Simulation summary

- Se₂S₆I₂ in C2/c: r²SCAN+D3 volume 31.9 Å³ per atom
- phase III Na₂SO₄: HSE06 volume 12.6 Å³ per atom [measured: volume = 12.57 Å³/atom (diffraction)]
- LiGaF4 in C2221: r2SCAN volume 11.6 Å³ per atom
- B2 AuZn in Pm-3m: PBE volume 16.2 Å³ per atom [measured: volume = 16.23 Å³/atom (diffraction)]
- ordered Ta₀.₅Nb₂.₅Si₂ in P4/m: r2SCAN volume 15.8 Å³ per atom
- Ba4SbSe2 in Cmmm: r²SCAN+rVV10 volume 43.4 Å³ per atom
- Be₂Ni₄NbSi₂ in I4/mmm: r2SCAN volume 10.9 Å³ per atom
- IrCoFe₂ in Imm2, NM calculation: r²SCAN+rVV10 volume 11.3 Å³ per atom
- MoLa₂O₆ in C2/m: r2SCAN volume 14.4 Å³ per atom [measured: MoLa2O6 (I-42m): volume = 14.85 Å³/atom (diffraction)]
- AgAsS₂ in Cc: r2SCAN volume 21.4 Å³ per atom [measured: AgAsS2 (R-3): volume = 21.44 Å³/atom (diffraction)]
- Ni7O8 in Fm-3m: HSE06 volume 9.5 Å³ per atom
- BiSn₇Pd₄ in C2/c: r2SCAN volume 22.4 Å³ per atom
- NaAu3Si in R-3m: r2SCAN volume 24.1 Å³ per atom [measured: NaAu3Si (Pa-3): volume = 17.72 Å³/atom (diffraction)]
- Fe₄ZnCaLi₄O₁₀ in P1: r2SCAN volume 11.6 Å³ per atom
- GaYTeO₆ in P3̄1c: r2SCAN volume 12.2 Å³ per atom
- Sr2SnMoO6 in P21/c: r²SCAN+U volume 13.1 Å³ per atom